Computed values

[DFT (PBEsol)] NiAs-type ScTe: average volume per atom = 24.5 Å3/atom
[DFT (r2SCAN)] Ge2N3H (Cmc21): average volume per atom = 11.6 Å3/atom
[DFT (r2SCAN)] monoclinic NiLi2O3 (No. 12): average volume per atom = 7.9 Å3/atom
[r2SCANh] tetragonal MgAg2GeSe4 (No. 82): average volume per atom = 25.8 Å3/atom
[DFT (r2SCAN)] Zr2SnGe3 (Pmma): average volume per atom = 19.4 Å3/atom
[r2SCAN+U] orthorhombic Cu3Ba2O5 (No. 65): average volume per atom = 15.0 Å3/atom
[DFT (r2SCAN)] rhombohedral PbGeO3 (No. 148): average volume per atom = 16.1 Å3/atom [lab value: PbGeO3 (P2/c): volume 15.95 Å³/atom (diffraction)]
[r2SCAN+rVV10] monoclinic Cu2SiTe2Se (No. 9): average volume per atom = 23.8 Å3/atom